CeFe4B4 (P4_2/n); r2SCAN; atomic volume: 10.6 Å3/atom
Ba2ZnP2 (Ibam); HSE06; calculated band-gap energy: 1.21 eV
Hf2Co (I4/mcm); r2SCAN; G-modulus: 41 GPa; Young's modulus (Y): 111 GPa
NbAu8 (I4/mmm); r2SCAN; total magnetic moment per atom: 0.00 Bohr magnetons per atom
hexagonal Y2O2S (P-3m1); r2SCAN; total magnetic moment per atom: 0.00 Bohr magnetons per atom
D019 Ti3Al; r2SCAN; E_form: -0.30 eV/atom; vs measured: formation enthalpy = -100 kJ/mol
η-Nb3Cr3C; r2SCAN; incompressibility: 250 GPa
heterosite FePO4; r2SCAN+U; highest magnetic moment on any atom: 3.97 Bohr magnetons; μ0M: 0.00 T; energy gain of the FM state over the most stable alternative spin configuration: -56.3 meV per magnetic atom; vs measured: ordered moment = 4.15 μB (for Fe, at 2 K, by neutron diffraction, on a powder)
HfVSi (P4/nmm), (112)-oriented surface; r2SCAN; electron work function: 3.97 eV
Li2MgSnSe4 (I-4); TASK; calculated TASK lowest direct band gap minus fundamental band gap: 0.04 eV
CuGaMo2O8 (C2/c); r2SCAN; E_form: -1.90 eV/atom
ZrAsS (P4/nmm); HSE06+D3; calculated band-gap energy: 0.00 eV
BaCa2Sb2 (P-3m1); r2SCAN+rVV10; incompressibility: 33 GPa
CaCu2Zn9 (I4_1/amd), (110)-oriented surface; r2SCAN; surface energy γ: 1.16 J m-2
Th2B2C3 (C2/m), (111)-oriented surface; r2SCAN; surface energy γ: 1.36 J m-2
rock-salt SrTe (Fm-3m); r2SCAN+rVV10; atomic volume: 37.0 Å3/atom